DFT results

* trigonal Ti4MgNa4Te9 (#156), double counting: fixed, kelvin: 600: PBEsol+DMFT at 600 K with a fixed double counting magnetic-ion contribution to the states at the poorer edge of the DMFT gap (0 if there is no gap or a wide band sets it) 0.00 %
* hexagonal MnS (manganous sulfide) (#194): r2SCAN+rVV10 atomic volume 17 Å³/atom; vs measured: MnS (F-43m): volume = 21.95 Å³/atom (diffraction)
* monoclinic BiLaSbO6 (#13): r2SCAN+rVV10 heat of formation -2.1 eV/atom
* triclinic B3NO6 (#1): r2SCAN G 4 GPa, Young modulus 10 GPa
* FeTiAsSe2 (P21/m): r2SCAN+rVV10 heat of formation -0.8 eV/atom
* orthorhombic YC (yttrium monocarbide) (#55): r2SCAN+rVV10 atomic volume 17 Å³/atom
* orthorhombic Hf2GeN4 (#55): r2SCAN atomic volume 11 Å³/atom
* monoclinic Sn2AlCuP4 (#7): r2SCAN+rVV10 atomic volume 22 Å³/atom
* Ta3Ni2Ga (C2/m): r2SCAN (remark: the magnetic order is undecided) largest site-resolved magnetic moment 0.29 μB, net magnetization 0.05 T, magnitude of the spin polarisation P at the Fermi energy 5 %, energy of the lowest non-ferromagnetic order relative to the ferromagnetic state 0.0 meV per magnetic atom
* monoclinic In3CuTe5 (#4): r2SCAN+rVV10 net magnetization 0.0 μ_B/atom
* orthorhombic MnCuGeO4 (#62): r2SCAN+U heat of formation -1.6 eV/atom
* cubic distrontium silicide (#225): diffusion Monte Carlo on cohesion (with LDA's fixed nodes, against r2SCAN) change in cohesive energy on going from DFT to diffusion QMC -0.19 eV/atom
* orthorhombic B4C (tetraboron carbide) (#36), (131) facet: r2SCAN (remark: may be polar) specific surface energy 3.5 J m-2
* trigonal BiAlCdSe (#156): r2SCAN+D4 computed Eg^dir 0.14 eV
* orthorhombic Al2Se3 (dialuminum triselenide) (#36), no spin: r2SCAN+rVV10 atomic volume 23 Å³/atom; vs measured: Al2Se3 (Cc): volume = 24.63 Å³/atom (diffraction)
* monoclinic WSe3 (tungsten triselenide) (#4), no spin: r2SCAN+rVV10 heat of formation -0.4 eV/atom